{"formula": "Mo₆O₃Br₈", "sg": "Pm3̄m", "xc": "r2SCAN", "shear modulus [GPa]": 9, "Young's modulus [GPa]": 26}
{"formula": "FeSi2", "sg": "P4/mmm", "xc": "r2SCAN", "volume per atom [Å³ per atom]": 12, "measured": "volume 12.47 Å³/atom (diffraction)"}
{"formula": "Cs2Cr3Te4", "sg": "C2/c", "case": "temperature: 300", "xc": "Boltzmann equation in r2SCAN", "mode-averaged phonon linewidth normalized by frequency at 300 K with the r2SCAN meta-GGA [%]": 2.9, "relative coherence contribution to the lattice thermal conductivity at 300 K (r2SCAN) [%]": 12}
{"formula": "Bi₈SiF₆", "sg": "P422", "case": "(101)-oriented surface", "xc": "r2SCAN", "E_surf [J/m^2]": 0.1}
{"formula": "Cs₂GeICl₃", "sg": "Pnma", "xc": "r2SCAN", "bulk modulus B [GPa]": 11}
{"formula": "W₄Ni₄BeB₃", "sg": "Pm", "xc": "r2SCAN", "magnetic moment per atom [μB per atom]": 0.0}
{"formula": "TiVSi₄", "sg": "F222", "xc": "r2SCAN", "ratio of the second-largest to the largest principal plasma energy": 0.95, "α_sol (flat surface) [%]": 49, "T_vis (daylight, 10 nm thick film) [%]": 20, "plasmonic quality factor −ε_1/ε_2 at 250 nm": 0.00, "reflectivity R(λ = 250 nm) [%]": 54, "reflectivity difference ΔR between polarisations at λ = 250 nm [points]": 1}
{"formula": "Hg3SeS2", "sg": "C2", "xc": "r2SCAN", "ΔE_f [eV per atom]": -0.2}
{"formula": "TaNi₂B₂", "sg": "I4/mmm", "case": "(103)-oriented surface", "xc": "r2SCAN", "E_vac − E_F [eV]": 4.7}
{"formula": "LiNb₂S₄", "sg": "P3̄m1", "xc": "r2SCAN", "volume per atom [Å³ per atom]": 18}
{"formula": "N₂O", "sg": "Pnma", "xc": "HSE06", "computed direct band gap [eV]": 7.64}
{"formula": "Ra(N3)F", "sg": "P4/nmm", "xc": "HSE06", "ΔE_f [eV per atom]": -1.2}
{"formula": "BeMo₂O₄", "sg": "Ima2", "xc": "r2SCAN+U", "shear modulus [GPa]": 100, "Young's modulus [GPa]": 253}
{"formula": "MgHfTiZnAl₄", "sg": "Pmm2", "case": "spin-orbit: if heavy", "xc": "Ziman's formula (on r2SCAN's electron-phonon coupling, with PBEsol's spin-orbit correction)", "relative increase in electron-phonon resistivity with temperature at 300 K in r²SCAN (spin-orbit correction included, if any) [% per K]": 0.393}
{"formula": "MgHfZrN₃", "sg": "C2/m", "xc": "r2SCAN", "density ρ [g cm⁻³]": 8.13, "energy relative to competing phases [meV/atom]": 38, "cohesive energy (E_coh) [eV per atom]": 6.42, "DOS(E_F) [per eV per atom]": 0.21}
{"formula": "MoOsB₃", "sg": "P6₃mc", "xc": "r2SCAN", "shear modulus [GPa]": 227, "Young's modulus [GPa]": 550}